Computed values

AgBS2 (I-42d) was studied in r²SCAN, where its formation energy equals -0.34 eV per atom. Mn2Co4Au2N (I4/mmm) was studied in PBEsol, where its formation energy equals -0.02 eV per atom. orthorhombic LaTaO4 was studied in HSE06, where its formation energy equals -3.40 eV per atom. Within MACE-MPA-0 (machine-learned potential), SrPdO3 (No. 63) is found to have a formation energy of -1.54 eV per atom. Hf2TaS3Te3 (No. 8) was studied in LDA (remark: doubtful: it includes the strain energy of another functional's geometry), where its formation energy equals -1.06 eV per atom. ordered Nb2WSi1.5Ge0.5 (No. 38) was studied in MACE-MPA-0 (machine-learned potential), where its formation energy equals -0.44 eV per atom. Within rMS-RPBEl, Mg2CdY3Au2Ag (No. 38) is found to have a formation energy of -0.65 eV per atom. Cr2TiHf2N5 (No. 44) was studied in r²SCAN, where its formation energy equals -1.49 eV per atom. Within MACE-MPA-0 (machine-learned potential), Ca2SnS4 (Pbam) is found to have a formation energy of -1.38 eV per atom. WMo2Si6 (No. 69) was studied in r2SCAN+SOC, where its formation energy equals -0.41 eV per atom. Within r²SCAN, Ag12CuAu (No. 65) is found to have a formation energy of 0.00 eV per atom. Within r²SCAN, BaPbCl4 (No. 123) is found to have a formation energy of -2.14 eV per atom. KBiTe2 (No. 166) was studied in r2SCAN+D4, where its formation energy equals -0.72 eV per atom. Within r2SCAN+D3(BJ), ordered SbSe0.5S1.5 (No. 8) is found to have a formation energy of -0.31 eV per atom. Cu3TaSSe3 (No. 160) was studied in AM05 (remark: doubtful: it includes the strain energy of another functional's geometry), where its formation energy equals -0.50 eV per atom. Zr3GaSe (Cmcm) was studied in MACE-MPA-0 (machine-learned potential) (remark: doubtful: it relaxed to a cell whose proportions differ from the given one's by over 8%), where its formation energy equals -0.74 eV per atom. Within PET-OMat-S (machine-learned potential), HfCo6Ga5 (No. 65) is found to have a formation energy of -0.33 eV per atom. Within r²SCAN, Li4La3SbO8 (No. 107) is found to have a formation energy of -2.63 eV per atom. Within revTPSS, Ti2Mo5CrN8 (No. 156) (remark: doubtful: it includes the strain energy of another functional's geometry) is found to have a formation energy of -0.70 eV per atom. Within PET-MAD-S 1.6 (machine-learned potential), MgPd6Ag5 (Cmmm) is found to have a formation energy of -0.17 eV per atom. Mg5Au6Ga (Immm) was studied in r²SCAN, where its formation energy equals -0.55 eV per atom. Cu2ZnSnS4 (Pmc21) was studied in r²SCAN, where its formation energy equals -0.54 eV per atom. Experiment gives Cu2ZnSnS4 (I-4) a formation enthalpy of -468 kJ/mol (at 298 K, by reaction calorimetry from simple sulphides). Within LDA, InAlS3 (No. 36) (remark: doubtful: it includes the strain energy of another functional's geometry) is found to have a formation energy of -0.92 eV per atom. In4Sn4Bi3Sb (P-43m) was studied in r2SCAN+D3(BJ) (remark: doubtful: it includes the strain energy of another functional's geometry), where its formation energy equals 0.16 eV per atom.